Simulation summary

Mg2SSe in R-3m, +2.4% biaxial strain in the (11-20) plane, other dimensions held; PBEsol+D3(BJ); computed band gap: 1.80 eV
CdSiN2 in R3m; rSCAN; volume: 12.2 Å³ per atom
β-Ge3N4; PBE; energy relative to the I-43d structure: -60.77 meV/atom
GaInSb2 in P3m1, #156; BLYP+D3; formation energy: -0.22 eV per atom
W3NbS8 in Pmm2, #25; r²SCAN+rVV10; density of states within about 0.4 eV of the Fermi level: 0.216 states/eV per atom
FeCoB in Amm2, +3% uniaxial strain along [100]; PBE; net magnetic moment: 1.00 μB per atom
Al2InSb3 in Cm, #8; PBEsol; mean distance from the Sb site to its 4 nearest neighbours: 2.721 Å
NbWO4 in Cmmm, +4.5% shear strain between [001] and [100]; PBEsol; computed band gap: 0.00 eV
BAlAsBi in P3m1, #156; PBEsol; volume: 20.1 Å³ per atom
famatinite-type Cu3AsSe4, biaxial ε_∥ = +2%, (001) plane; RPBE; density of states within about 0.2 eV of the Fermi level: 0.345 states/eV per atom
TlSbO3 in R-3, #148, keeping the KSbO3 lattice; r2SCAN; mean electron effective mass: 0.93 electron masses
Ti2HfBa3O9 in Pmm2, #25; r2SCAN; computed smallest direct gap: 2.912 eV
Hg3SSeTe in Imm2; PBEsol; volume: 23.6 Å³ per atom
AuCa2N in Fm-3m, #225, at 2.5 GPa; HSE06@PBE; computed smallest direct gap: 1.167 eV
wurtzite InN in P63mc; SevenNet-l3i5 (machine-learned potential); volume: 16.1 Å³ per atom [expt.: volume = 15.39 Å³/atom (diffraction)]
CsCl-type CsBr in Pm-3m, +2.4% biaxial strain in the (110) plane, other dimensions held; LDA; computed smallest direct gap: 4.356 eV [expt.: unstrained CsBr (Pm-3m): band gap = 7.3 eV]